DFT results

| Compound | Symmetry | Case | Theory | Remark | Result | experimental value |
|---|---|---|---|---|---|---|
| TaTi2Ge6 | No. 21 | - | r²SCAN | - | volume 15.8 Å³ per atom | - |
| MoW3Se2Te6 | No. 187 | Te_Se⁰, 36-atom cell, from the pure elements | r2SCAN+rVV10 | - | defect formation energy 0.61 eV | - |
| Rh2NiZn3 | P-3m1 | - | MACE-MPA-0 (machine-learned potential) | - | volume 13.3 Å³ per atom | - |
| Cs2PdTe2 | Pbam | Ga substituting for Pd, 1 in 8 | r²SCAN | - | lattice constant a 7.070 Å; lattice constant b 13.48 Å; lattice constant c 4.085 Å; mean distance from the doped site to its 4 nearest neighbours 2.715 Å; change in volume per atom 1.039 % | - |
| Ga3AuPd2Mg3 | No. 189 | Mg_Pd⁰, 27-atom cell, from the pure elements | r²SCAN | - | defect formation energy 1.62 eV | - |
| CuNi2Co2(10-10) surface | No. 164 | 6.4 Å film | r²SCAN | - | density of states within about 0.2 eV of the Fermi level 0.994 states/eV per atom; spin polarisation near the Fermi level -69.65 %; largest spin moment on one atom 2.067 μB | - |
| 2H-GaS | - | I_S, 1 in 16 | r2SCAN+D3(BJ) | - | lattice constant a 3.606 Å; mean distance from the doped site to its 3 nearest neighbours 2.812 Å; change in volume per atom 2.874 % | - |
| Ga5InP2As4 | No. 25 | P_As⁰ (site 3 of 4), 24-atom cell, from the pure elements | HSE | doubtful: it includes the strain energy of another functional's geometry | defect formation energy -0.08 eV | - |
| Zr4Pb3CaO12 | No. 1 | - | PBE0-1/3 | - | calculated widest gap near the Fermi level 5.625 eV; calculated gap between filled and empty levels 5.625 eV | - |
| Mo3TaS6Se2 | No. 187 | - | GFN1-xTB (tight binding) | doubtful: it relaxed to a cell whose proportions differ from the given one's by over 8% | density of states within about 0.4 eV of the Fermi level 0.257 states/eV per atom | - |
| wurtzite CdS | - | Ti_Cd, 12.5% Ti | GGA-PBEsol | doubtful: the moment doesn't fit the electron count, so bands are partly filled on this k-mesh | calculated widest gap near the Fermi level 1.433 eV; calculated gap between filled and empty levels 0.000 eV | undoped CdS (greenockite, P63mc): band gap = 2.4 eV |
| GeS | P3m1 | sheet, 2 layers | HSEsol | - | calculated smallest direct gap 2.496 eV | bulk GeS (Pnma): smallest direct gap = 1.6 eV (single crystal, room-temperature absorption) |